First-principles data

Fe3Co2PdNi6 (space group Pmm2) | r²SCAN | magnetization M: 1.42 Bohr magnetons per atom
MgTi3Fe4 (space group R-3m) | rVV10+SOC | magnetization M: 0.19 Bohr magnetons per atom
FeCoPt2Ni2 (space group P-6m2), at 6 GPa | PBEsol | magnetization M: 1.13 Bohr magnetons per atom
TiTaNiAl5 (space group P4/mmm) | HSE12 | magnetization M: 0.43 Bohr magnetons per atom
vanadium disilicide (space group Fm-3m) | LDA | magnetization M: 0.00 Bohr magnetons per atom
MnFe2Pt2Ni5 (space group P4mm) | optB88-vdW | magnetization M: 1.18 Bohr magnetons per atom
Fe2BC3 (space group Fmm2) | HSE12s (remark: doubtful: it relaxed to a cell whose proportions differ from the given one's by over 8%) | magnetization M: 1.12 Bohr magnetons per atom
weberite-type Gd3NbO7 (space group C2221), [010]–[100] shear strain: +3% | TM | magnetization M: 1.91 Bohr magnetons per atom
Gd2Mo2O7 (space group C2/m) | PBEsol | magnetization M: 1.26 Bohr magnetons per atom; vs measured: Gd2Mo2O7 (cubic pyrochlore, Fd-3m): saturation moment per atom 1.436 μB (powder, 2.5 K, magnetisation)
C12H36Cl12O6S6Tc3 (space group P-1) | vdW-DF-cx | magnetization M: 0.12 Bohr magnetons per atom
CuMoO4 (space group Cmcm), +2.4% uniaxial strain along [100], other dimensions held | HLE16 | magnetization M: 0.17 Bohr magnetons per atom
CaCoNiPb2 (space group P42/mmc) | v2-sregTM | magnetization M: 0.26 Bohr magnetons per atom